monoclinic HfZrCN [Cm] (+1.6% uniaxial deformation along [100]) was studied in PET-OMAD-S (machine-learned potential), where its ΔE vs. the undeformed cell equals 3.155 meV/atom and its uniaxial tensile stress (negative in compression) equals 5.300 GPa.
trigonal ordered Sc₀.₅Al₀.₅N [P3m1] (+2.4% uniaxial deformation along [112̄0]) was studied in GW (G₀W₀@PBE), where its calculated smallest direct gap equals 4.232 eV.
Within PBEsol, orthorhombic ordered W₀.₅Mo₀.₅ [Ama2] ((010) biaxial strain, ε = +3.6%) is found to have an electronic density of states near the Fermi level (within about 0.2 eV) of 0.549 states/eV per atom, a ΔE vs. the undeformed cell of 54.40 meV/atom and an average in-plane stress (tensile positive) of 14.82 GPa.
monoclinic GaNbSe₄ [P2/m] ((100) biaxial strain, ε = +1.6%) was studied in PBEsol, where its electronic density of states near the Fermi level (within about 0.2 eV) equals 0.380 states/eV per atom.
Within SevenNet-0+D3(BJ) (machine-learned potential), As2Sb2SeTe5 [Pm] (+0.5% biaxial strain in the (001) plane) is found to have a V/N of 28.6 Å^3/atom.
trigonal TiTaAl₂ [P3m1] ((0001) biaxial strain, ε = +2.4%) was studied in SevenNet-l3i5 (machine-learned potential), where its ΔE vs. the undeformed cell equals 6.446 meV/atom and its average in-plane stress (tensile positive) equals 2.558 GPa.
tetragonal ordered Hf₀.₂₅Zr₀.₇₅Se₂ [P4̄m2] (external pressure of 1.5 GPa) was studied in LDA, where its V/N equals 22.3 Å^3/atom.
Within PBE, Co2Ti2NiCuAl6 [Pmm2] is found to have an electronic density of states near the Fermi level (within about 0.4 eV) of 0.684 states/eV per atom.
Ag2PbGeSe4 [I-4] (-1% uniaxial strain along [110]) was studied in PBE (remark: doubtful), where its reciprocal of the direction-averaged inverse hole effective mass equals 0.621 mₑ.
trigonal VNb₂CN₂ [P3m1] was studied in SCAN (remark: doubtful: it includes the strain energy of another functional's geometry), where its E_form equals -0.96 eV/atom.
monoclinic ordered Sn₀.₅Si₁.₅GeC [Cm] ((001) biaxial strain, ε = +0.5%) was studied in r2SCAN, where its V/N equals 16.6 Å^3/atom.
hexagonal ordered Cd₀.₅Mg₀.₅ [P6̄m2] was studied in LDA, where its electronic density of states near the Fermi level (within about 0.2 eV) equals 0.284 states/eV per atom, its arithmetic mean of the Voigt and Reuss shear moduli equals 17.84 GPa, its Young's modulus (Voigt–Reuss–Hill average) equals 48.10 GPa, its elastic constant C11 equals 67.44 GPa, its elastic constant C12 equals 44.00 GPa and its elastic constant C13 equals 38.30 GPa.
Within PBE, hexagonal TmTb₂Co₇B₂ [P6₃/mmc] is found to have an E_form of -0.35 eV/atom.
When unstrained GeS0.5Se0.5 (alloy, Pnma) is measured, the smallest direct gap is 1.38 eV (polarised absorption and photoreflectance). orthorhombic ordered GeS₀.₅Se₀.₅ [Pmn2₁] ((010) biaxial strain, ε = -1.2%) was studied in GW (G₀W₀@PBE), where its calculated smallest direct gap equals 1.231 eV.
Within PBE, rhombohedral ordered Mg₀.₅Cd₀.₅Se₀.₂₅Te₀.₇₅ [R3m] is found to have an elastic-constant Debye temperature T_D of 176.1 K.
Within HSEsol, rhombohedral perovskite BiAlO₃ is found to have a calculated VBM–CBM gap of 3.94 eV.
trigonal ordered Sc₀.₅In₀.₅N [P3m1] (with the lattice vectors of ScGaN₂) was studied in PBEsol, where its calculated VBM–CBM gap equals 1.93 eV.
hexagonal Ca₂EuNi₆Zn₉ [P6/mmm] was studied in PBE+U, where its maximum atom-resolved spin moment equals 6.720 Bohr magnetons.
Within MACE-MPA-0 (machine-learned potential), monoclinic ordered Al₀.₅In₀.₅GaO₃ [Cm] (remark: without LO-TO splitting) is found to have a highest-frequency Γ mode without LO–TO splitting of 723 cm-1.
orthorhombic ordered Sn₁.₅Ge₁.₅Pb₂ [Imm2] was studied in PBE, where its bulk modulus equals 33 GPa.
Within PBEsol, monoclinic TiMoAl₄ [P2/c] is found to have an E_form of -0.23 eV/atom.
rhombohedral Al₂NP [R3m] ((0001) biaxial strain, ε = +0.75%) was studied in PBE, where its calculated VBM–CBM gap equals 0.00 eV.
tetragonal niobium arsenide (NbAs) [I4₁md] (with the lattice vectors of NbP) was studied in r2SCAN, where its avg. NN distance r_NN equals 2.543 angstrom and its average of the 6 shortest interatomic distances from the As site equals 2.543 angstrom.
Within GFN1-xTB (tight binding), a two-dimensional crystal of ordered WSe₁.₅S₀.₅ (biaxial strain ε_∥ = +1.2%) is found to have an effective mass of electrons of 0.43 mₑ.